Simulation summary

Calculations on perovskite dysprosium orthogallate with HSE (remark: 4f levels left out) yield a calculated minimum direct energy gap of 5.74 eV and a bandgap calculated with spin–orbit coupling (SOC) of 5.72 eV.
Calculations on RbC4O4N3H2 in P-1 with HSE yield a calculated minimum direct energy gap of 2.94 eV.
With HSE, we obtain for orthorhombic BiSb3O4Br4 in Amm2 a calculated minimum direct energy gap of 2.48 eV.
With r²SCAN, we obtain for aragonite-type strontium carbonate (spin polarisation off) a calculated minimum direct energy gap of 5.16 eV.
With HSE, we obtain for melilite-type ZnCa2Si2O7 a calculated minimum direct energy gap of 6.27 eV.
With HSE, we obtain for Y3GaO6 in Cmc21 a calculated minimum direct energy gap of 5.60 eV, a bandgap calculated with spin–orbit coupling (SOC) of 5.48 eV, a ρ of 5.44 g/cm³ and a formation energy ΔE_cp relative to the most competing phases of 6 meV atom⁻¹. When it is measured, the band gap is 5.49 eV (powder, UV-visible absorption).
Calculations on monoclinic K2GeTe4 in P2_1/c with HSE yield a calculated minimum direct energy gap of 1.84 eV.
With HSE, we obtain for MgHgZn2S4 in I-42m a calculated minimum direct energy gap of 2.69 eV.
With HSE, we obtain for BiVO4 in Pbcn a calculated minimum direct energy gap of 3.66 eV.
With HSEsol, we obtain for orthorhombic TiLa2O5 a calculated minimum direct energy gap of 5.34 eV, a bandgap calculated with spin–orbit coupling (SOC) of 5.19 eV, a ρ of 5.60 g/cm³ and a formation energy ΔE_cp relative to the most competing phases of -23 meV atom⁻¹. Experiment gives TiLa2O5 (Pnma) a density of 5500 kg/m³.
Calculations on orthorhombic BiSmS3 in Pnma with HSE (remark: 4f levels left out) yield a calculated minimum direct energy gap of 2.31 eV.
With r2SCANh, we obtain for cubic cadmium(II) sulfide in F-43m a calculated minimum direct energy gap of 2.13 eV, a ρ of 4.74 g/cm³ and a formation energy ΔE_cp relative to the most competing phases of -431 meV atom⁻¹. When it is measured, the band gap is 2.4 eV (zincblende, 300 K, direct) and the density is 4.82 g/cm³ (cubic).
Calculations on rutile TiO2 in P42/mnm with HSE yield a calculated minimum direct energy gap of 3.44 eV, a ρ of 4.29 g/cm³ and a formation energy ΔE_cp relative to the most competing phases of 31 meV atom⁻¹. Experiment gives it a smallest direct gap of 3.2 eV (rutile) and a density of 4.23 g/cm³ (rutile, natural mineral).
With HSE, we obtain for high-temperature clinoenstatite (magnesium metasilicate) a calculated minimum direct energy gap of 6.78 eV. Experiment gives MgSiO3 (enstatite, Pbca) a band gap of 8.8 eV (300 K, normal-incidence specular reflectance).
Calculations on triclinic BiCoO5As in P-1 with r2SCANh yield a calculated minimum direct energy gap of 3.54 eV, a ρ of 6.63 g/cm³ and a formation energy ΔE_cp relative to the most competing phases of -15 meV atom⁻¹.
Calculations on monoclinic Nb2TaO6 in P2_1/c with HSE yield a calculated minimum direct energy gap of 0.68 eV.
Calculations on monoclinic Zn2SrK2O4 in C2/m with HSE yield a calculated minimum direct energy gap of 3.56 eV and a bandgap calculated with spin–orbit coupling (SOC) of 3.52 eV.
With HSEsol, we obtain for monoclinic In5As3Se3 in Cm a calculated minimum direct energy gap of 0.96 eV, a ρ of 5.50 g/cm³ and a formation energy ΔE_cp relative to the most competing phases of 18 meV atom⁻¹.
With HSE, we obtain for MgHgSe2 in I-42d a calculated minimum direct energy gap of 1.64 eV, a bandgap calculated with spin–orbit coupling (SOC) of 1.53 eV, a ρ of 5.71 g/cm³ and a formation energy ΔE_cp relative to the most competing phases of 11 meV atom⁻¹.
Calculations on monoclinic ZrCuRbTe3 in P2_1/m with HSE yield a calculated minimum direct energy gap of 0.55 eV and a bandgap calculated with spin–orbit coupling (SOC) of 0.32 eV.
Calculations on tetragonal AgLaOSe in P4/nmm with HSE yield a calculated minimum direct energy gap of 2.22 eV.
Calculations on monoclinic GaZnAgSe3 in Cm with HSE yield a calculated minimum direct energy gap of 1.18 eV and a bandgap calculated with spin–orbit coupling (SOC) of 1.14 eV.
With HSE06+D3, we obtain for Bi4MgTe7 in P-3m1 a calculated minimum direct energy gap of 0.77 eV, a bandgap calculated with spin–orbit coupling (SOC) of 0.15 eV, a ρ of 7.80 g/cm³ and a formation energy ΔE_cp relative to the most competing phases of 4 meV atom⁻¹.
Calculations on LaN in I4mm with HSE yield a calculated minimum direct energy gap of 0.92 eV and a bandgap calculated with spin–orbit coupling (SOC) of 0.81 eV.